DFT results

Crystal, Space group, System, Functional, Remark, Result, lab value
Br2ClCsIn2, "I4/mmm, no. 139", -, evGW@r2SCAN, -, computed min. direct gap 3.762 eV, -
Mg2Si, P-62m, -, DFT (PBEsol), -, incompressibility 60 GPa, Mg2Si (Fm-3m): bulk modulus 55 GPa
As2Cd2KRb, "P-3m1, no. 164", -, DFT (PBEsol), -, elastic stiffness c44 12.60 GPa; Poisson's ratio (Voigt–Reuss–Hill average) 0.240; longitudinal wave speed c_L in a polycrystal 3.393 km s⁻¹; transverse sound velocity v_t of the polycrystalline aggregate 1.984 km s⁻¹; Θ_D (elastic) 209.8 K, -
Rb4SSe, "R-3m, no. 166", keeping the Cs4SSe lattice, RS-DDH, -, computed E_gap 3.43 eV, -
Al3Ru4Sn, "Im-3m, no. 229", -, DFT-LDA, -, D(E) averaged from about 0.4 eV below to about 0.4 eV above E_F 0.692 states/eV per atom, -
Al2ZnZr, "P4/mmm, no. 123", -, HSE06 hybrid DFT, doubtful: it includes the strain energy of another functional's geometry, heat of formation -0.53 eV per atom, -
F6SrV, "R-3m, no. 166", -, DFT (PBEsol), without LO-TO splitting, highest Γ-point phonon frequency 620 cm^-1, -
Hf3TiCN3, Pm-3m, -, DFT (PBEsol), -, Poisson's ratio (Voigt–Reuss–Hill average) 0.226; longitudinal wave speed c_L in a polycrystal 6.688 km s⁻¹; transverse sound velocity v_t of the polycrystalline aggregate 3.978 km s⁻¹; Θ_D (elastic) 587.0 K, -
AlIn5P6, "Pmm2, no. 25", -, r2SCAN meta-GGA, -, electron band mass 0.11 m₀, -
Mg2LaCdP3, P63/mmc, -, DFT (PBEsol), -, electron band mass 0.52 m₀, -
Ga2MgN4Pb, "Pmm2, no. 25", keeping the MgGa2SnN4 lattice, TASK, -, computed E_gap 0.81 eV, -
A15 SnTa3, -, [111] axis strained uniaxially by -1%, r2SCAN-L, "doubtful: the k-mesh, or the interpolation on it, may be too coarse", strain energy per atom -0.152 meV atom⁻¹; uniaxial tensile stress (negative in compression) 0.212 GPa, -
ILi6O5Sb, "F-43m, no. 216", -, vdW-DF2, -, wavenumber of the lowest-lying optical phonon at the Brillouin zone centre (negative if imaginary) 84.93 cm^-1, -
BCaRh2Zn2, "P4/mmm, no. 123", -, TPSS, -, D(E) averaged from about 0.2 eV below to about 0.2 eV above E_F 0.368 states/eV per atom, -
SSc2Te, "P63/mmc, no. 194", -, LAK, -, computed E_gap 0.00 eV, -
C4Ca3Ir, "C2/m, no. 12", -, DFT (PBEsol), -, incompressibility 77 GPa, -
PtS6Zr2, "P-3m1, no. 164", -, DFT-LDA, -, electron band mass 0.57 m₀, -
InGa4Al3As8, R3m, -, PBEsol+D3, -, computed E_gap 0.42 eV, -
Mo2NbTaW4, "P-4m2, no. 115", -, DFT (PBEsol), -, D(E) averaged from about 0.2 eV below to about 0.2 eV above E_F 0.415 states/eV per atom; polycrystalline shear modulus in the Voigt-Reuss-Hill approximation 124.9 GPa; polycrystalline Young's modulus (Hill) 326.4 GPa; elastic stiffness c11 443.4 GPa; elastic stiffness c12 221.5 GPa; elastic stiffness c13 176.7 GPa, -
calcium zirconium trioxide (CaZrO3), "Cmcm, no. 63", -, HSE06 hybrid DFT, -, volume 12.6 Å³/atom, CaZrO3 (Pm-3m): volume 12.99 Å³/atom (diffraction)
Nb3Sb, "Pm-3n, no. 223", -, MS1, -, heat of formation -0.38 eV per atom, -
Mg2SeTe3Zn2, "R3m, no. 160", [11-20] axis strained uniaxially by -1%, AM05, -, volume 29.1 Å³/atom, -
Br4Cl2Cs2Te, "I4/mmm, no. 139", -, DFT (PBEsol), -, hole effective mass (harmonic mean over directions) 1.300 m₀; polycrystalline shear modulus in the Voigt-Reuss-Hill approximation 6.20 GPa; polycrystalline Young's modulus (Hill) 15.67 GPa; Poisson's ratio (Voigt–Reuss–Hill average) 0.263; longitudinal wave speed c_L in a polycrystal 2.143 km s⁻¹, -
HfZr2, "P6/mmm, no. 191", "biaxial ε_∥ = -1.5%, (0001) plane", rev-vdW-DF2, -, volume 21.9 Å³/atom, -